Computed values

formula	symmetry	case	functional	volume [Å3/atom]	experimental value
ideal β-cristobalite GeO2	Fd-3m	-	DFT-PBEsol	21	GeO2 (P42/mnm): volume 9.21 Å³/atom (diffraction)
tetragonal ordered ZnS0.5Te0.5	P-4m2	-	Stillinger-Weber (force field)	24	-
rhombohedral In2GaAlO6	R3	-	SevenNet-0 (machine-learned potential)	11	-
trigonal IrPt	P-3m1	m/n superlattice, m = 4, n = 4	DFT-PBEsol	15	-
monoclinic Pb3CdTe2Se2	P2_1/m	m/n superlattice, m = 2, n = 2	GFN1-xTB (tight binding)	28	-
AlInB2Sb4	P-4m2	1 + 1 superlattice	DFT-PBE	25	-
monoclinic Pd2NiPtGe4	Pm	m/n superlattice, m = 2, n = 2	MACE-MPA-0 (machine-learned potential)	16	-
Cs2CdPbBr3Cl3	R3m	1 + 1 superlattice	PET-OMAD-S (machine-learned potential)	34	-
tetragonal TiTaRu2	P4/mmm	-	DFT-PBEsol	15	-
trigonal ordered Mg0.5Hg0.5Te	P3m1	-	DFT-PBE	36	-
orthorhombic TiZrGe	Cmcm	-	DFT-PBEsol	18	-
orthorhombic Au2CuIn	Pmmm	-	DFT-r2SCAN	17	-